How well do first-principles methods describe Au3Li (Pm-3m)?

### Lattice constant a
| source | value | notes |
|---|---|---|
| DFT (PBE) | 4.077 Å | calculated |
| DFT (r2SCAN) | 4.024 Å | calculated |
| DFT (PBEsol) | 3.982 Å | calculated |
| measured | 3.973 Å | diffraction |

### Volume
| source | value | notes |
|---|---|---|
| RPBE | 17.47 Å³/atom | calculated |
| optB88-vdW | 16.92 Å³/atom | calculated |
| DFT (PBEsol) | 15.8 Å³/atom | calculated |
| SevenNet-l3i5 (machine-learned potential) | 16.91 Å³/atom | calculated |
| hybrid DFT (HSE06) | 16.38 Å³/atom | calculated |
| PET-OMAD-S (machine-learned potential) | 15.77 Å³/atom | calculated |
| LAK | 17.97 Å³/atom | calculated |
| WC | 16.01 Å³/atom | calculated |
| SCAN | 15.71 Å³/atom | calculated |
| DFT (LDA) | 15.43 Å³/atom | calculated |
| MACE-MPA-0 (machine-learned potential) | 16.95 Å³/atom | calculated |
| DFT (PBE) | 16.74 Å³/atom | calculated |
| DFT (r2SCAN) | 16.29 Å³/atom | calculated |
| PET-OMat-S (machine-learned potential) | 16.7 Å³/atom | calculated |
| measured | 15.68 Å³/atom | diffraction |